Computed values

When Al2 Mo1 Ta3 W2 (I4mm) is calculated with hybrid DFT (HSE06), the average DOS within approximately ±0.4 eV of the Fermi level is 0.452 states/eV per atom, the polycrystalline shear modulus in the Voigt-Reuss-Hill approximation is 88.04 GPa, the Hill-averaged Young's modulus is 232.9 GPa, the maximum phonon frequency at Γ (simulation cell) is 320.4 cm⁻¹, the ΔE_mix vs. P4/mmm Ta2WAl and P4/mmm Mo2WAl is 17.20 meV/atom and the polycrystalline Poisson's ratio ν (Hill average) is 0.323.
When the Ir5 Ta1 (100) surface (Cmmm) (film 5.8 angstroms in thickness) is calculated with DFT (r2SCAN), the average distance from each atom to its closest neighbor is 2.661 Å, the vertical distance between the film's topmost and bottommost nuclei is 3.855 Å and the shortest nearest-neighbor distance is 2.645 Å.
When the (110) surface of RuPt5Pd4 (P4/mmm) (5.8 Å film) is calculated with DFT (r2SCAN), the surface formation energy is 2.07 J/m2.
When the (11-20) surface of FeCu2Al4 (R-3m) (10.2 Å film) is calculated with DFT (r2SCAN) (remark: doubtful: the reference from which the result counts may be unsound), the surface formation energy is 1.41 J/m2.
When the (10-10) surface of HfCrP (P-62m) (5.7 Å film) is calculated with DFT (PBEsol), the calculated energy band gap is 0.00 eV.
We ran r2SCAN+SOC on a neutral interstitial carbon atom in Nb3 Ru1 (Pm-3n) (calculated in a cell of 32 atoms) and found that its average DOS within approximately ±0.4 eV of the Fermi level is 0.689 states/eV per atom.
We ran hybrid DFT (HSE06) on the neutral scandium self-interstitial in Cu6 O8 Sc1 (Fm-3m) (calculated in a cell of 30 atoms) and found that its average DOS within approximately ±0.4 eV of the Fermi level is 0.323 states/eV per atom.
When Li substituting for Mg in Mg3Ir2CuIn3 (P-62m) (1 in 9) is calculated with DFT (r2SCAN), the average DOS within approximately ±0.4 eV of the Fermi level is 0.371 states/eV per atom.
We ran DFT (PBEsol) on Ni substituting for Mn in MnAl (P4/mmm) (25% Ni) and found that its average DOS within approximately ±0.4 eV of the Fermi level is 0.785 states/eV per atom, its spin polarisation near the Fermi level is -60.17 %, its total magnetic moment per cell is 4.832 μB and its maximum local spin moment is 1.659 μB.
When the Ga1 Mn1 Ni1 Pd1 (100) surface (I-4m2) (film 9.5 angstroms in thickness) is calculated with DFT (PBEsol), the net magnetic moment μ is 1.04 μB/atom.
We ran hybrid DFT (HSE06) on a (10-10)-oriented film of rubidium oxide (Rb2O) (roughly 14 Å in thickness, outermost Rb sites occupied by Cs) and found that its calculated direct band gap is 1.142 eV.
When a neutral bismuth-on-selenium antisite defect in Bi3 O1 Se3 (P63/m) (28-atom supercell, elemental reference states) is calculated with hybrid DFT (HSE06) (remark: doubtful: it includes the strain energy of another functional's geometry), the defect formation enthalpy ΔHf is 0.93 eV.
We ran hybrid DFT (HSE06) on the ordered Hg0.6Zn0.4Te (11-20) surface (R3m) (film 9.0 angstroms in thickness) and found that its valence band maximum below the vacuum level is 5.50 eV.
We ran hybrid DFT (HSE06) on Sc3Ga2Al3N8 (P3m1) and found that its calculated widest DOS gap near the Fermi level EF is 3.838 eV and its calculated E_gap (HOMO-LUMO) is 3.838 eV.
We ran HISS on Er1 Tl1 (Pm-3m) and found that its net magnetic moment μ is 1.63 μB/atom.
We ran rVV10 on iron at the hafnium position in CdI2-type hafnium ditelluride (sublattice concentration 1/9) and found that its ΔE_sub is 2.95 eV.
We ran DFT (r2SCAN) on TaRhSi (Pnma) and found that its atomic volume is 14.5 Å^3/atom. In the lab, TaRhSi (Pnma) shows a volume of 14.51 Å³/atom (diffraction).
When Cu1 In3 La3 Pd2 (P-62m) is calculated with hybrid DFT (HSE06), the average DOS within approximately ±0.2 eV of the Fermi level is 0.528 states/eV per atom.
When the (110) surface of Pd4NiIn5 (P4/mmm) (6.8 Å film) is calculated with hybrid DFT (HSE06), the work function Φ is 4.43 eV.
When the Mo3 Nb4 V2 (11-20) surface (P-3m1) (film 4.5 angstroms in thickness) is calculated with DFT (PBEsol), the surface formation energy is 2.71 J/m2.
We ran HISS on the neutral zinc self-interstitial in Ag1 Mg4 Sr1 Zn2 (R-3m) (calculated in a cell of 32 atoms) and found that its average DOS within approximately ±0.4 eV of the Fermi level is 0.343 states/eV per atom.
When the (110) surface of Sc3In2Te6 (C2/m) (17.8 Å film) is calculated with SG4, the work function Φ is 4.60 eV.
When Cd5 Hg1 O6 (C2/m) is calculated with optPBE-vdW (remark: doubtful), the average DOS within approximately ±0.4 eV of the Fermi level is 0.290 states/eV per atom.
When Al7 As5 Sb2 (Imm2) is calculated with hybrid DFT (HSE06), the calculated widest DOS gap near the Fermi level EF is 1.272 eV and the calculated E_gap (HOMO-LUMO) is 1.272 eV.